DFT results

Within DFT-PBE, MgCdCu4Si2Se8 [Pm] (+2% biaxial strain in the (001) plane) (remark: doubtful) is found to have a m$_{h}$* (harmonic average over directions) of 0.330 m_e. Ag1 In1 Ni1 [#156] was studied in DFT-PBE, where its computed bandgap energy equals 0.00 eV. zirconium disulphide [#14] was studied in DFT-PBEsol, where its m$_{h}$* (harmonic average over directions) equals 0.434 m_e. In2AlSb3 [P-3m1] was studied in PET-OMat-S (machine-learned potential), where its E$_{form}$ equals 0.05 eV per atom. Within DFT-PBEsol, Lu2Si2O7 [C2/m] (+2.4% uniaxial strain along [100]) is found to have an a of 6.907 Å, a unit-cell edge length b of 8.776 Å, a unit-cell edge length c of 4.694 Å, a ρ$_{calc}$ of 6.179 g cm⁻³, an average nearest-neighbor distance of 1.742 Å and a shortest center-to-vertex distance in the O coordination polyhedron of 1.635 Å. Experiment gives Lu2Si2O7 (C2/m) a = 6.762, b = 8.835, c = 4.711 Å (293 K, X-ray diffraction, on the paper's own axes). Experiment gives unstrained Lu2Si2O7 (type C (monoclinic), C2/m) a density of 6.1 g/cm³ (powder, X-ray density). Within GW (G0W0@PBE), argutite (germanium(IV) oxide) ((001) plane strained biaxially by +1.6%) is found to have a computed bandgap energy of 4.00 eV. Experiment gives unstrained GeO2 (rutile, P42/mnm) an optical gap of 5.35 eV (direct-allowed transition). Within PET-OMAD-S (machine-learned potential), an atomically thin sheet of stannic sulfide is found to have a frequency of the lowest Γ-point optical mode (negative values denote imaginary frequencies) of 191.5 cm^-1. Within PET-OMat-S (machine-learned potential), rock-salt indium(II) selenide (remark: doubtful: it includes the strain energy of another functional's geometry) is found to have an E − E(R3m) of 85.51 meV atom⁻¹. Within vdW-DF, Au1 Cl1 Sb1 Sc1 [#160] (at 1.5 GPa) is found to have a computed bandgap energy of 0.53 eV. Within DFT (LDA), Al3 As5 In2 [#160] (+3% equibiaxial strain in (0001), other strain components zero) is found to have a CBM effective mass of 0.03 m_e. Al1 Ga1 N2 [#156] (-3% equibiaxial strain in (11-20), other strain components zero) was studied in GW (G0W0@PBE), where its computed lowest direct bandgap equals 4.792 eV. Within SCAN, LaY [R-3m] (at 4 GPa) is found to have an average DOS within approximately ±0.2 eV of the Fermi level of 0.907 states/eV per atom. Within DFT (r2SCAN), Ge1 O8 Si1 Zn4 [#82] is found to have a CBM effective mass of 0.31 m_e. As1 Au1 O2 [#99] was studied in DFT-PBE, where its E$_{form}$ equals -0.09 eV per atom. Within MACE-MPA-0 (machine-learned potential), Co6 Pb1 Sb1 [#123] is found to have a frequency of the lowest Γ-point optical mode (negative values denote imaginary frequencies) of 50.14 cm^-1. Ga2 Se1 Te3 Tl2 [#42] ((100) plane strained biaxially by +1%) was studied in DFT-PBEsol, where its strain energy E$_{s}$ equals 0.825 meV atom⁻¹ and its average in-plane stress (σ$_{xx}$ + σ$_{yy}$)/2 (tensile > 0) equals 0.521 GPa.